Simulation summary

Task: estimate the DFT (LDA) result for Sn2Ge6Se5Te3 [Pm, #6].
Answer: directionally averaged hole effective mass (harmonic mean) 0.311 m_e

Task: estimate the SevenNet-0+D3(BJ) (machine-learned potential) result for Cu2Cd3Sn3O8 [C2, #5] (remark: doubtful: it relaxed to a cell whose proportions differ from the given one's by over 8%).
Answer: lowest zone-centre optic mode frequency (negative when imaginary) 31.00 cm-1

Q: What does rev-vdW-DF2 give for MoWS4 [P-6m2, #187]?
A: The volume is 18.1 Å³/atom.

Task: estimate the DFT (LDA) result for Al4P3As [Amm2] (+2.4% uniaxial strain along [010], other dimensions held).
Answer: computed minimum direct energy gap 1.238 eV

Q: What does DFT (LDA) give for NbMo3 [Cmmm, #65] (-1% strain applied along the [010] axis)?
A: The density of states within about 0.2 eV of the Fermi energy is 0.520 states/eV per atom and the mean Fermi velocity ⟨v_F⟩ is 7.059 10⁵ m/s.

Q: What does DFT-r2SCAN give for MnFePtNi [Cmmm, #65] (under 3 GPa pressure)?
A: The total magnetic moment per atom is 1.69 μ_B/atom.

Q: What does SevenNet-0 (machine-learned potential) give for In4GaP3Sb2 [R3m, #160] ((11-20) plane strained biaxially by -1.5%)?
A: The E_strained − E_unstrained is 2.930 meV/atom and the mean in-plane stress σ_∥ (positive = tensile) is -1.071 GPa.

Q: What does DFT-PBE give for GaBP2 [R3m]?
A: The computed bandgap energy is 0.48 eV.

Task: estimate the DFT-PBE result for L21 LuCu2In.
Answer: volume 17.7 Å³/atom
When it is measured, the volume is 17.24 Å³/atom (diffraction).

Q: What does DFT (LDA) give for LiPdGa2 [P4/mmm] (P4/mmm order with 67% unlike pairs) (remark: doubtful: it includes the strain energy of another functional's geometry)?
A: The energy relative to the Fm-3m ordering is 86.16 meV/atom.

Q: What does rev-vdW-DF2 give for NiAl [P-3m1]?
A: The volume is 12.9 Å³/atom.
When NiAl (Pm-3m) is measured, the volume is 11.96 Å³/atom (diffraction).

Task: estimate the GFN1-xTB (tight binding) result for ZrTi5N6 [C2/m, #12] ((001) plane strained biaxially by +1%).
Answer: volume 9.4 Å³/atom